Calculated properties

YInN2 in R-3m, (11-20) surface, 6.9 Å film | DFT-PBE | ionization potential (IP) 3.76 eV
CuPt-ordered GaAlAs2 in R3m, (11-20) surface, 8.1 Å film | DFT-PBE | ionization potential (IP) 5.18 eV
Al₂SeS in R3m, no. 160, two-dimensional crystal, 1 layer | DFT (LDA) | ionization potential (IP) 6.24 eV
Ge₃Sn in C2/m, no. 12, (110)-oriented surface, 4.0 Å film, hydrogen-capped | DFT (r2SCAN) | ionization potential (IP) 5.57 eV
Zn₂MgTe₃ in P3m1, no. 156, (112̄0)-oriented surface, 4.4 Å film | DFT-PBE | ionization potential (IP) 5.51 eV
3R-molybdenum(IV) sulfide, two-dimensional crystal, 2 layers | DFT (r2SCAN) (remark: doubtful) | ionization potential (IP) 5.60 eV [experiment: MoS2 (2H monolayer, P63/mmc): ionisation energy = 6.02 eV (monolayer, UPS)]
MgPb₂SeTe₂ in I4mm, no. 107, (110)-oriented surface, 6.3 Å film | DFT-PBE | ionization potential (IP) 4.59 eV
rock-salt strontium sulphide, (001)-oriented surface, 12.0 Å film | PBE+D3(BJ) | ionization potential (IP) 4.53 eV
NbNO in I4₁md, no. 109, (100)-oriented surface, 5.9 Å film | SCAN | ionization potential (IP) 6.48 eV
Bi2Sb2SeTe5 in C2/m, sheet, 1 layer | PBE+D3(BJ) | ionization potential (IP) 5.06 eV
AlBN₂ in R3m, no. 160, (112̄0)-oriented surface, 8.5 Å film | PBE+D3 | ionization potential (IP) 4.97 eV
SbGa₂P₂As in Imm2, no. 44, (100)-oriented surface, 7.8 Å film | DFT-PBEsol | ionization potential (IP) 4.83 eV
AuRbS in Cmcm, no. 63, (100)-oriented surface, 6.6 Å film | DFT-PBEsol | ionization potential (IP) 4.42 eV
h-MgO in P63/mmc, (11-20) surface, 8.7 Å film | DFT-PBE | ionization potential (IP) 5.27 eV [experiment: MgO (Fm-3m): ionisation energy = 9.1 eV (UPS)]
rutile hafnium dioxide in P4₂/mnm, no. 136, (110)-oriented surface, 6.9 Å film | r2SCAN+rVV10 | ionization potential (IP) 7.82 eV
InGaP2 in Pmn21, (100) surface, 6.0 Å film | PBE+D3(BJ) | ionization potential (IP) 5.33 eV
1T-platinum diselenide, two-dimensional crystal, 3 layers | optB88-vdW | ionization potential (IP) 5.09 eV
ZnMgO₂ in P3m1, no. 156, (112̄0)-oriented surface, 4.9 Å film | PBE+D3(BJ) | ionization potential (IP) 5.63 eV
rock-salt MgS in Fm-3m, (001) surface, 10.4 Å film | WC | ionization potential (IP) 5.58 eV
θ-aluminium oxide in C2/m, no. 12, (100)-oriented surface, 22.9 Å film | DFT-PBEsol | ionization potential (IP) 6.81 eV
In3PAsSb in P3m1, (11-20) surface, 8.7 Å film | DFT-PBEsol | ionization potential (IP) 4.86 eV
WSeTe in P3̄m1, no. 164, two-dimensional crystal, 2 layers | DFT-PBE | ionization potential (IP) 5.07 eV
GeSc₂SeTe₃ in Imm2, no. 44, (010)-oriented surface, 5.9 Å film | DFT-PBEsol | ionization potential (IP) 4.58 eV
alpha-quartz GeO2 in P3221, (0001) surface, 5.8 Å film | DFT (LDA) | ionization potential (IP) 8.49 eV
PbSnSSe in R3m, (11-20) surface, 12.6 Å film | WC | ionization potential (IP) 4.59 eV
NaCl-type magnesium selenide, (001)-oriented surface, 16.3 Å film | PW91 | ionization potential (IP) 5.23 eV
AlLiPI in R3m, no. 160, (112̄0)-oriented surface, 6.3 Å film | DFT (LDA) (remark: doubtful: the cells may differ in a second way, such as a distortion that only some of them made, so their differences needn't come from the stated change) | ionization potential (IP) 5.03 eV
GaInSe₂ in P3̄m1, no. 164, two-dimensional crystal, 1 layer | HSE06@PBE (remark: doubtful) | ionization potential (IP) 6.49 eV
Na4SnS4 in P-421c, (001) surface, 6.9 Å film | DFT (LDA) | ionization potential (IP) 6.11 eV
Cs₂BrI in P4/mmm, no. 123, (110)-oriented surface, 6.2 Å film | DFT-PBE | ionization potential (IP) 5.11 eV
TiSiC2 in P3m1, (11-20) surface, 9.7 Å film | DFT-PBE | ionization potential (IP) 4.07 eV
Mg₂AsI in P3m1, no. 156, (112̄0)-oriented surface, 8.2 Å film | DFT-PBEsol | ionization potential (IP) 4.92 eV